First-principles data

Q: What does PBEsol give for monoclinic Al1 As3 Ga2 [Cm] (Cm chemical order, 44% hetero-pairs)?
A: The V/N is 23 A^3/atom.

Task: estimate the PBE result for tetragonal potassium tetrabromopalladate(II) (K$_{2}$PdBr$_{4}$) [P4/mmm].
Answer: V/N 36 A^3/atom
In experiments on it, the volume is 33.79 Å³/atom (diffraction).

Task: estimate the PBEsol result for orthorhombic Co1 Cu1 Nb1 [Imma] (+1.2% axial strain in the [001] direction).
Answer: V/N 13 A^3/atom

Q: What does PET-OMat-S (machine-learned potential) give for triclinic Al5 In1 O12 W1 [P1] ((001)-plane biaxial strain: +1%)?
A: The V/N is 10 A^3/atom.

Task: estimate the PBE result for trigonal Ge2 Sn1 Te3 [P$\bar{3}$m1].
Answer: V/N 29 A^3/atom

Q: What does optB88-vdW give for CdI2-type hafnium disulfide?
A: The V/N is 22 A^3/atom.

Task: estimate the PBEsol result for rhombohedral Ag1 Li3 Ni3 O8 [R$\bar{3}$m] (P = 10 GPa).
Answer: V/N 9 A^3/atom

Task: estimate the MACE-MPA-0 (machine-learned potential) result for monoclinic Bi1 Ge2 Sb1 Te5 [Cm].
Answer: V/N 33 A^3/atom

Task: estimate the GFN1-xTB (tight binding) result for Nb2Se5 [I4/mmm].
Answer: V/N 37 A^3/atom

Task: estimate the PBE result for InGaSe3 [R-3c].
Answer: V/N 25 A^3/atom

Task: estimate the LDA result for trigonal ordered GeS$_{0.8}$Se$_{1.2}$ [P$\bar{3}$m1] ((0001)-plane biaxial strain: +2.4%).
Answer: V/N 20 A^3/atom

Q: What does LDA give for ZnSnO2 [P4/nmm]?
A: The V/N is 14 A^3/atom.

Q: What does PBEsol give for tetragonal K3 Nb2 O9 Ta1 [P4mm]?
A: The V/N is 13 A^3/atom.

Task: estimate the PBE result for α-tin [Fd$\bar{3}$m].
Answer: V/N 37 A^3/atom
When Sn (Fd-3m) is measured, the volume is 34.19 Å³/atom (diffraction).

Task: estimate the PBE result for trigonal ordered In$_{0.5}$Ga$_{0.5}$Sb [P3m1] (P = 1.5 GPa).
Answer: V/N 33 A^3/atom

Q: What does PBEsol give for Cu3In5 [Pm] (-1% biaxial strain in the (001) plane)?
A: The V/N is 20 A^3/atom.

Task: estimate the PBE result for rhombohedral germanium dioxide (GeO$_{2}$) [R32].
Answer: V/N 19 A^3/atom
Experimentally, GeO2 (P42/mnm) has a volume of 9.26 Å³/atom (diffraction).

Q: What does SevenNet-l3i5 (machine-learned potential) give for monoclinic Ag1 Au2 Ni1 Sn4 [P2/m]?
A: The V/N is 22 A^3/atom.

Task: estimate the EAM (force field) result for W6Mo [R-3] (+4.5% biaxial strain in the (0001) plane).
Answer: V/N 17 A^3/atom

Q: What does LDA give for tetragonal ordered Ba$_{0.5}$Sr$_{0.5}$HfO$_{3}$ [P4/mmm]?
A: The V/N is 14 A^3/atom.

Task: estimate the MACE-MPA-0 (machine-learned potential) result for BaSrRu2O6 [Imm2] (at 5 GPa).
Answer: V/N 13 A^3/atom

Q: What does MACE-MPA-0 (machine-learned potential) give for calcite calcium carbonate (P = 6 GPa)?
A: The V/N is 12 A^3/atom.
In the lab, CaCO3 (R-3c) at ambient pressure shows a volume of 12.25 Å³/atom (diffraction).

Q: What does r2SCAN give for B2 CoAl [Pm-3m] (at 12 GPa)?
A: The V/N is 11 A^3/atom.

Task: estimate the PBE result for CaAl2Si2-type BaCd$_{2}$As$_{2}$.
Answer: V/N 28 A^3/atom

Q: What does rev-vdW-DF2 give for FeCl2 [R-3m]?
A: The V/N is 20 A^3/atom.
When FeCl2 (R-3m) is measured, the volume is 21.91 Å³/atom (diffraction).

Task: estimate the LDA result for Mg3ZnO4 [P4/mmm] (-1.5% uniaxial strain along [001]).
Answer: V/N 9 A^3/atom

Task: estimate the EAM (force field) result for monoclinic Co1 Fe2 Ni1 [P2/m] ((100)-plane biaxial strain: -2.4%).
Answer: V/N 11 A^3/atom

Q: What does r2SCAN give for wurtzite gallium phosphide ((0001)-plane biaxial strain: -1.5%)?
A: The V/N is 20 A^3/atom.
Measurements on unstrained GaP (F-43m) find a volume of 20.24 Å³/atom (diffraction).

Q: What does EAM (force field) give for ferrite (iron) ((001)-plane biaxial strain: -2%)?
A: The V/N is 12 A^3/atom.
As measured, unstrained Fe (Im-3m) has a volume of 11.84 Å³/atom (diffraction).

Task: estimate the PBEsol result for SnSi5C6 [P3m1] (-3% uniaxial strain along [0001]).
Answer: V/N 11 A^3/atom

Task: estimate the LDA result for rhombohedral Al1 Bi1 O6 Sc2 [R3] ((0001)-plane biaxial strain: +2%).
Answer: V/N 11 A^3/atom

Q: What does MACE-MPA-0 (machine-learned potential) give for cubic Ni1 Pt1 [Pm$\bar{3}$m]?
A: The V/N is 14 A^3/atom.